DFT results

We ran DFT-PBE on orthorhombic ordered Ge0.5Si0.5O2 (Cmmm, orthorhombic) (under uniaxial strain of +0.8% in the [100] direction) and found that its calculated band gap is 3.05 eV.

When trigonal ordered In0.5Al0.5N (P3m1, trigonal) (under uniaxial strain of +0.5% in the [0001] direction) is calculated with PBE0, the calculated band gap is 2.73 eV. Experiment gives In0.5Al0.5N (alloy, wurtzite, P63mc) an optical gap of 2.56 eV (film, sputtered on sapphire, degenerate n-type 10^20-10^21 cm-3, Burstein-Moss shifted).

We ran PBE0@PBE on rhombohedral B6N5As (R32, rhombohedral) and found that its calculated band gap is 3.08 eV.

We ran HSE06@PBE on trigonal ordered Ga0.5Al0.5N (P3m1, trigonal) (under uniaxial strain of -0.75% in the [0001] direction) and found that its calculated band gap is 4.04 eV.

When monoclinic ScGa2Y3N6 (C2/m, monoclinic) (using the ScGa2In3N6 cell parameters) is calculated with PBE0, the calculated band gap is 2.60 eV.

We ran HSE06@PBE on rhombohedral CaZnF2I2 (R-3m, rhombohedral) and found that its calculated band gap is 4.39 eV.

When rhombohedral InAu2BiSb2 (R3m, rhombohedral) is calculated with DFT-PBE, the calculated band gap is 0.00 eV.

When Ti6AlN7 (C2/m) is calculated with HSEsol, the calculated band gap is 0.00 eV.

When trigonal WSeS (tungsten sulfoselenide) (P-3m1, trigonal) is calculated with HSE06@PBE, the calculated band gap is 1.31 eV. When WSeS (P3m1) is measured, the optical gap is 1.84 eV (film, 1 layer, photoluminescence band centre).

When trigonal Al3P2As (P3m1, trigonal) (-2.4% (0001) biaxial strain) is calculated with HSE06@PBE, the calculated band gap is 1.74 eV.

We ran PW91 on rhombohedral SrLu2SnO6 (R32, rhombohedral) and found that its calculated band gap is 0.98 eV.

When tetragonal Al6P5As (P-4m2, tetragonal) is calculated with DFT-PBEsol, the calculated band gap is 1.30 eV.

We ran HSE06@PBE on Zr3HfO8 (Amm2) (+1.5% biaxial strain in the (001) plane) and found that its calculated band gap is 5.86 eV.

When trigonal Ta5NbC6 (P-3m1, trigonal) is calculated with DFT (r2SCAN), the calculated band gap is 0.00 eV.

When monoclinic Mo2SSe2Te (Pm, monoclinic) is calculated with rev-vdW-DF2, the calculated band gap is 0.60 eV.

We ran DFT-PBE on hexagonal MgBi (P-6m2, hexagonal) (+1% (0001) biaxial strain) and found that its calculated band gap is 0.00 eV.

We ran hybrid DFT (HSE06) on HfZrSi2O8 (Pm) and found that its calculated band gap is 5.97 eV.

We ran DFT-PBEsol on rhombohedral Hf8C5 (R-3m, rhombohedral) (+2% biaxial strain in (0001), no Poisson relaxation) and found that its calculated band gap is 0.00 eV.

We ran DFT-PBE on Sn3SSe5 (P3m1) (on the lattice of Pt3SSe5) and found that its calculated band gap is 0.00 eV. Experimentally, unstrained Sn3SSe5 (alloy, P-3m1) has an optical gap of 1.41 eV (300 K, piezoreflectance).

When diamond (carbon) is calculated with revTPSS, the calculated band gap is 4.03 eV. When it is measured, the band gap is 5.45 eV (diamond, 298 K).

When monoclinic ordered Ge0.25Si0.75O2 (C2, monoclinic) is calculated with PW91, the calculated band gap is 4.91 eV.

When CdHgSSe (R3m) (+0.8% uniaxial strain along [0001]) is calculated with HSEsol, the calculated band gap is 0.65 eV.

We ran hybrid DFT (HSE06) on rock-salt scandium nitride (Fm-3m, cubic) (-1% (001) biaxial strain) and found that its calculated band gap is 0.87 eV. In experiments on unstrained ScN (Fm-3m), the band gap is 0.9 eV.

When monoclinic GeSiN2O (P2_1, monoclinic) (+0.75% (010) biaxial strain) is calculated with HSE06@PBE, the calculated band gap is 5.29 eV.